Calculated properties

Ta4Mo3 (space group P6/mmm, #191) / DFT (LDA) / electronic DOS in a window of about ±0.2 eV centered on the Fermi energy 0.900 states/eV per atom
BeGeSb2 (space group I-42d) / PET-OMAD-S (machine-learned potential) (remark: without LO-TO splitting) / highest optical phonon frequency at Γ 504 cm-1
C14 Laves phase Na2K / DFT-PBEsol (remark: without LO-TO splitting) / highest optical phonon frequency at Γ 146 cm-1
VNb3C2N2 (space group P4/mmm, #123) / PET-OMat-S (machine-learned potential) / modulus of rigidity (Hill average) 141.8 GPa / E_Hill 365.0 GPa / single-crystal elastic constant C11 589.9 GPa / single-crystal elastic constant C12 142.4 GPa / single-crystal elastic constant C13 129.5 GPa / single-crystal elastic constant C33 586.0 GPa
indium mononitride (InN), (10-10)-plane biaxial strain: -4.5% / GFN1-xTB (tight binding) / cell volume per atom 17 Å³ per atom; vs expt.: unstrained InN (P63mc): volume 15.39 Å³/atom (diffraction)
HfMo5Ge2 (space group P-4m2, #115) / MS-B86bl / cell volume per atom 16 Å³ per atom
Ag6S2Se (space group I4/mmm, #139) / DFT-r2SCAN / ΔHf -0.1 eV atom⁻¹
ScSbS2 (space group C2/c, #15) / LAK / electronic DOS in a window of about ±0.2 eV centered on the Fermi energy 0.140 states/eV per atom